DFT results

1. TiNi$_{2}$Cu (#59), (001) facet, t$_{film}$ = 13.1 Å: DFT (r2SCAN) vacuum work function 4.29 eV
2. alpha-LiBi, (110) facet, t$_{film}$ = 7.1 Å: r²SCAN+SOC vacuum work function 4.06 eV
3. V2CS (R-3m), (11-20) surface, 9.1 Å film: SG4 vacuum work function 4.14 eV
4. W$_{2}$RuNi (#139), (100) facet, t$_{film}$ = 3.8 Å: MS1 vacuum work function 4.34 eV
5. LaIrPtSi$_{2}$ (#129), (100) facet, t$_{film}$ = 8.4 Å: vdW-DF-cx vacuum work function 4.00 eV
6. IrAg$_{2}$Zn$_{8}$ (#71), (010) facet, t$_{film}$ = 10.1 Å: HISS vacuum work function 4.46 eV
7. MgIr4 (I4/m), (110) surface, 4.3 Å film: DFT-PBEsol vacuum work function 4.82 eV
8. SiSn (Fmmm), (001) surface, 16.4 Å film, hydrogen-capped: DFT-PBEsol vacuum work function 4.06 eV
9. α-FeSi$_{2}$, (001) facet, t$_{film}$ = 5.1 Å: DFT (LDA) vacuum work function 5.34 eV; vs measured: FeSi2 (Cmce): work function 4.7 eV (film, ultraviolet photoelectron spectroscopy)
10. KOsOCl4, sheet: rVV10 vacuum work function 6.76 eV
11. La$_{6}$CuSe$_{5}$ (#12), (010) facet, t$_{film}$ = 19.1 Å: r²SCAN+D4 vacuum work function 2.58 eV
12. LaPdSi (#194), (11$\bar{2}$0) facet, t$_{film}$ = 8.4 Å: DFT (LDA) vacuum work function 3.99 eV
13. Ta8Pd (I4/mmm), (100) surface, 19.3 Å film: DFT (r2SCAN) vacuum work function 3.91 eV
14. W$_{2}$Ga$_{2}$Al$_{7}$ (#12), (010) facet, t$_{film}$ = 8.1 Å: DFT (r2SCAN) vacuum work function 4.08 eV
15. L12 Fe$_{3}$Ge, (111) facet, t$_{film}$ = 8.3 Å: DFT (LDA) vacuum work function 4.97 eV
16. Hf$_{2}$GaN (#166), (11$\bar{2}$0) facet, t$_{film}$ = 4.8 Å: DFT-PBEsol vacuum work function 3.50 eV
17. Ta$_{3}$TiC$_{4}$ (#139), (100) facet, t$_{film}$ = 8.8 Å: DFT-PBEsol vacuum work function 3.65 eV
18. Fe$_{2}$Co (#187), (11$\bar{2}$0) facet, t$_{film}$ = 7.3 Å: hybrid DFT (HSE06) (remark: doubtful: the cells may differ in a second way, such as a distortion that only some of them made, so their differences needn't come from the stated change) vacuum work function 3.76 eV
19. ordered Hf$_{0.6}$Zr$_{0.4}$S$_{0.8}$Se$_{1.2}$, Hf-site Bi (next to 6 Se) in a sheet, substituted fraction x = 1/6: r²SCAN+rVV10 vacuum work function 6.32 eV
20. Y3Pt (Pnma), (001) surface, 6.4 Å film: r²SCAN+rVV10 vacuum work function 3.37 eV
21. LiTaRuSi (#216), (110) facet, t$_{film}$ = 14.8 Å: vdW-DF-cx vacuum work function 3.43 eV
22. La$_{4}$Au$_{2}$Ag$_{3}$ (#164), (11$\bar{2}$0) facet, t$_{film}$ = 10.2 Å: MS-PBEl vacuum work function 2.87 eV
23. Ti$_{2}$CoZn (#123), (110) facet, t$_{film}$ = 6.3 Å: r²SCAN+rVV10 vacuum work function 4.37 eV
24. Mn2Fe2Co (R3m), (11-20) surface, 6.1 Å film: DFT-PBEsol (remark: doubtful) vacuum work function 4.30 eV
25. BaPtAl$_{2}$ (#160), (11$\bar{2}$0) facet, t$_{film}$ = 10.9 Å: r²SCAN+rVV10 vacuum work function 3.09 eV
26. MoFePtNi (I-4m2), (100) surface, 3.6 Å film: DFT-PBEsol vacuum work function 4.90 eV
27. Zr$_{5}$MnSb$_{2}$ (#140), (101) facet, t$_{film}$ = 12.2 Å: DFT (LDA) (remark: doubtful) vacuum work function 3.32 eV
28. In$_{5}$Ge, (010) thin film, approximately 8 Å thick, with Al on the outermost In sites: hybrid DFT (HSE06) vacuum work function 4.15 eV
29. Nb$_{3}$Rh$_{7}$ (#12), (100) facet, t$_{film}$ = 13.7 Å: OFR2 vacuum work function 3.99 eV
30. Ba$_{3}$Zn$_{2}$Ge$_{4}$, (110) thin film, thickness: approx. 8 Å, indexing: ordered cell, substitution: Cd for outermost Zn: HSE12s vacuum work function 2.93 eV
31. LaAgZn$_{2}$ (#225), (110) facet, t$_{film}$ = 7.2 Å: DFT (r2SCAN) vacuum work function 3.30 eV
32. Heusler TiFe$_{2}$Ga, (110) facet, t$_{film}$ = 6.1 Å: DFT (LDA) vacuum work function 4.84 eV